Calculated properties

ZrSiC₂ (Cm, #8) by PBEsol -> volume 12.1 Å³ per atom
Sr₂Ir₂AlSi (P4mm, #99) by LDA -> volume 21.9 Å³ per atom
MgCd2HgS4 (I-42m), -0.5% biaxial strain in the (001) plane by PBEsol -> volume 24.2 Å³ per atom
Zn₃TeS₂ (I2₁2₁2₁, #24), (001) plane strained biaxially by +3% by PBEsol -> volume 20.4 Å³ per atom
V2WMo (Fm-3m), at 1.5 GPa by PET-MAD-S 1.6 (machine-learned potential) -> volume 14.4 Å³ per atom
Hf₄V₃MoGa₄ (I4̄2m, #121) by PET-OMat-S (machine-learned potential) -> volume 17.1 Å³ per atom
HfGeAs (P4/nmm, #129) by rSCAN -> volume 18.4 Å³ per atom
K₃Bi₃Te₂SSe₃ (Cm, #8) by rMS-RPBEl -> volume 33.7 Å³ per atom
Mg₂LaHgP₃ (P6₃/mmc, #194) by HSE06 -> volume 23.9 Å³ per atom
ordered In₀.₂₅Ga₀.₇₅As (Amm2, #38) by r2SCAN -> volume 25.5 Å³ per atom
Cu3AlS4 (I-42m) by MS-B86bl -> volume 18.2 Å³ per atom
KLiZrF₆ (P312, #149) by PBEsol -> volume 16.1 Å³ per atom
CoB (Pnma, #62), (010) plane strained biaxially by -3% by HSEsol -> volume 7.0 Å³ per atom [experiment: unstrained CoB (Pnma): volume 7.86 Å³/atom (diffraction)]
Al₃Co₂ (P3̄m1, #164) by optB88-vdW -> volume 13.6 Å³ per atom
B₄NAs₃ (Pmm2, #25) by SOGGA -> volume 11.4 Å³ per atom
Lu4S2TeSeH4 (C2/m) by PBEsol -> volume 15.0 Å³ per atom